{"formula": "ordered Hf0.5Ti0.5MoSi4", "sg": "Pm", "case": "+1.6% (100) biaxial strain", "xc": "r2SCAN", "volume [Å³ per atom]": 15}
{"formula": "AuVO2", "sg": "R-3m", "case": "without spin polarization", "xc": "LDA", "remark": "doubtful: it includes the strain energy of another functional's geometry", "energy relative to the ferromagnetic start [meV per V atom]": 13.99}
{"formula": "low cristobalite (SiO2)", "case": "at a pressure of 4 GPa", "xc": "PBEsol", "remark": "without LO-TO splitting", "top optical phonon [cm⁻¹]": 1139, "measured": "SiO2 (P41212) at ambient pressure: highest zone-centre phonon = 1196 cm⁻¹ (powder, infrared spectroscopy)"}
{"formula": "MnGeO3", "sg": "R3c", "case": "-1.2% (0001) biaxial strain", "xc": "rigid-ion Morse (force field)", "volume [Å³ per atom]": 10, "measured": "unstrained MnGeO3 (Pbca): volume = 12.20 Å³/atom (diffraction)"}
{"formula": "double perovskite Cs2CuBiCl6", "sg": "Fm-3m", "case": "at a pressure of 8 GPa", "xc": "optB88-vdW", "hole mass (harmonic mean over directions) [m_e]": 0.357}
{"formula": "ordered Sc0.25In0.75N", "sg": "Cm", "case": "+2.4% (001) biaxial strain", "xc": "PET-OMat-S+D3(BJ) (machine-learned potential)", "energy relative to the unstrained cell [meV/atom]": 10.77, "mean in-plane stress, positive in tension [GPa]": 4.499}
{"formula": "Cu2GaAlO4", "sg": "P-3m1", "case": "+1% uniaxial strain along [0001]", "xc": "PET-MAD-S 1.6+D3(BJ) (machine-learned potential)", "volume [Å³ per atom]": 10}
{"formula": "IrNi2Si6", "sg": "Immm", "xc": "PBEsol+SOC", "density of states within about 0.2 eV of the Fermi level [states/eV per atom]": 0.161}